Calculated properties

Crystal & Symmetry & Case & experimental value & Functional & Remark & Result \\
\hline
HfPt5Al & P4/mmm & neutral Pt-on-Hf antisite, 28-atom cell, from the pure elements & - & r2SCAN+SOC & doubtful: it includes the strain energy of another functional's geometry & defect formation energy 5.36 eV \\
Pb₂SeTe & No. 31 & - & PbSe0.5Te0.5 (alloy, Fm-3m): band gap 0.3 eV (300 K, optical gap) & GGA-PBEsol & - & computed smallest direct gap 0.331 eV \\